DFT results

Crystal	Space group	Case	Theory	Mean atomic volume [Å^3/atom]	experiment
SrAuCuSi2	I-4m2	-	HSE06	18.7	-
Sn2GeSe6	R-3	-	r²SCAN+D3(BJ)	25.1	-
Ge3Si	P3m1	+2% biaxial strain in the (0001) plane	r²SCAN	22.8	-
La2SSe2	Immm	-	PBEsol	32.6	-
Ni3Ga2In	P4/mmm	-	mBEEF	12.9	-
Mg4PtAu3Sb4	P-43m	-	r²SCAN	22.0	-
TlIO3	R3m	-	LDA	16.5	-
Ga5AlP3Sb3	P3m1	-	r²SCAN	24.4	-
ordered Sn0.5Ge1.5C	P3m1	pressure: 5 GPa	HISS	15.9	-
Cu2Au2Ag	C2/c	biaxial ε∥ = +1.5%, (001) plane	EAM (force field)	15.3	-
SiSSe	P21/c	-	HSE06+D3(BJ)	23.7	-
WC-type NbN	-	-	rev-vdW-DF2	10.9	volume 10.44 Å³/atom (diffraction)